Q: What does r2SCAN give for Sb4Te3Se3 (Cm, no. 8)?
A: The ρ is 5.85 g cm⁻³, the energy relative to competing phases is 7 meV atom⁻¹ and the cohesive energy E_c is 2.66 eV atom⁻¹.

Q: What does r2SCAN give for a (1 1 3)-oriented surface of Pr4CoSn8 (Pmm2, no. 25)?
A: The surface energy σ is 0.85 J/m².

Q: What does r2SCAN give for Hf2ZrNi4Si4 (Immm, no. 71)?
A: The ΔH_f is -0.90 eV atom⁻¹.

Q: What does r2SCAN give for LuBi3O6 (R-3)?
A: The ΔH_f is -1.86 eV atom⁻¹.

Task: estimate the r2SCAN result for BaN2 (C2/c, no. 15).
Answer: atomic volume 18.6 Å³ per atom
In experiments on it, the volume is 18.37 Å³/atom (295 K, diffraction).

Q: What does r2SCAN give for Ba3Sc2F12 (P4/mbm, no. 127)?
A: The G is 30 GPa and the Young's modulus E is 77 GPa.

Q: What does r2SCAN give for MnVTe3 (P2_1/m, no. 11)?
A: The total magnetic moment per atom is 1.20 μ_B/atom.

Q: What does spin-polarised G0W0 from r²SCAN (with r²SCAN+U's spin-orbit coupling added) give for Ni2Mn3O8 (C2/m, no. 12) (start: r²SCAN)?
A: The E_g (r²SCAN+G₀W₀+SOC) is 2.17 eV, the conduction band edge spin splitting (r2SCAN+G0W0 with SOC) is 0.08 eV and the energy of the lowest unoccupied d level above the conduction band minimum (G0W0 on r2SCAN, with SOC) is 0.00 eV.

Task: estimate the r²SCAN+DMFT at 600 K with a fixed double counting, paramagnetic result for Ti4GaC3 (P6_3/mmc, no. 194).
Answer: PM-state E_gap (DMFT) 0.0 eV, DMFT mass renormalization 1.10, maximum DMFT instantaneous local moment √⟨m_z²⟩ 1.50 μ_B and maximum persistent local magnetic moment along one axis in the paramagnetic state (DMFT) 0.04 μ_B

Q: What does PBEsol+DMFT at 600 K with a fixed double counting, paramagnetic give for V3GaN (Cmcm, no. 63)?
A: The PM-state E_gap (DMFT) is 0.0 eV, the DMFT mass renormalization is 1.34, the Sommerfeld parameter γ per f.u. in dynamical mean-field theory (DMFT) is 13.7 mJ/(mol K²), the maximum DMFT instantaneous local moment √⟨m_z²⟩ is 1.86 μ_B and the maximum persistent local magnetic moment along one axis in the paramagnetic state (DMFT) is 0.20 μ_B.

Q: What does r2SCAN give for the (112) surface of Mn2CoIn (Imm2)?
A: The surface energy σ is 1.39 J/m².

Q: What does r²SCAN+U give for MgNi2F6 (P4_2/mnm, no. 136)?
A: The total magnetic moment per atom is 0.00 μ_B/atom.

Q: What does r²SCAN+U give for MgV2O4 (I4_1/a, no. 88)?
A: The atomic volume is 10.7 Å³ per atom.
In experiments on MgV2O4 (Fd-3m), the volume is 10.66 Å³/atom (diffraction).

Task: estimate the r²SCAN+rVV10 result for Li2Zn(CO3)2 (R-3, no. 148).
Answer: ρ 3.38 g cm⁻³, energy relative to competing phases 17 meV atom⁻¹ and cohesive energy E_c 5.24 eV atom⁻¹

Task: estimate the r2SCAN result for BiTa2O6F (Imma, no. 74).
Answer: ρ 7.96 g cm⁻³, energy relative to competing phases 72 meV atom⁻¹ and cohesive energy E_c 6.27 eV atom⁻¹

Task: estimate the r2SCAN result for lambda-LaBO3.
Answer: total magnetic moment per atom 0.00 μ_B/atom

Task: estimate the diffusion Monte Carlo on cohesion (with LDA's fixed nodes) result for Mg2NCl (R-3m, no. 166).
Answer: E_coh (DMC) 3.67 eV atom⁻¹

Q: What does r2SCAN give for NaGeTaO5 (C2/c, no. 15)?
A: The ρ is 5.77 g cm⁻³ and the cohesive energy E_c is 5.89 eV atom⁻¹.

Q: What does r²SCAN+rVV10 give for KCdAs (P4/nmm, no. 129)?
A: The ρ is 4.65 g cm⁻³, the energy relative to competing phases is -116 meV atom⁻¹ and the cohesive energy E_c is 2.33 eV atom⁻¹.

Task: estimate the HSE06 result for 27R-SiC (R3m, no. 160).
Answer: computed energy gap 2.92 eV
When SiC (phase not stated) is measured, the band gap is 2.3 eV (298 K, one of two polymorphs).

Task: estimate the r2SCAN result for ScPtBi (F-43m).
Answer: ΔH_f -1.06 eV atom⁻¹

Q: What does r2SCAN give for ThNbC2 (R-3m)?
A: The ρ is 9.95 g cm⁻³, the energy relative to competing phases is 119 meV atom⁻¹, the cohesive energy E_c is 7.32 eV atom⁻¹ and the total density of states (TDOS) at E_F is 0.36 per eV per atom.

Task: estimate the r2SCAN result for LiCdPS4 (I-4).
Answer: ρ 2.80 g cm⁻³, energy relative to competing phases -3 meV atom⁻¹ and cohesive energy E_c 3.30 eV atom⁻¹

Q: What does AFQMC on cohesion (against r²SCAN+rVV10) give for anti-K2NiF4-type Ca4As2O?
A: The cohesive energy correction ΔE_coh from AFQMC is -0.38 eV atom⁻¹.

Q: What does HSE06 give for Mn2Ti3O8 (P4332)?
A: The computed energy gap is 3.91 eV.

Q: What does r2SCAN give for the (102) surface of MnFeGa2 (P4/mmm)?
A: The surface energy σ is 1.16 J/m².

Task: estimate the the RPA on the spins' coupling (on r²SCAN+U's orbitals) result for Mn5(TeO3)4Cl2 (P2_1/c, no. 14).
Answer: RPA ferromagnetic stabilization energy -13 meV per magnetic atom

Task: estimate the r2SCAN result for Mo2Ni3Ge (P6_3/mmc, no. 194) (treated as non-magnetic).
Answer: ΔH_f -0.17 eV atom⁻¹

Q: What does r2SCAN give for Al?
A: The total magnetic moment per atom is 0.00 μ_B/atom.

Task: estimate the r2SCAN result for Mn2ZnN (Cmcm, no. 63).
Answer: bulk modulus B 105 GPa

Q: What does r2SCAN give for a (21-30)-oriented surface of covellite CuS?
A: The vacuum work function is 5.35 eV.

Task: estimate the the relaxation of a second structure type (r²SCAN) result for NaScSe2 (R-3m, no. 166).
Answer: DFT bandgap difference (chalcopyrite minus original structure) 1.31 eV and (V_chalcopyrite − V_original)/V_original 32.6 %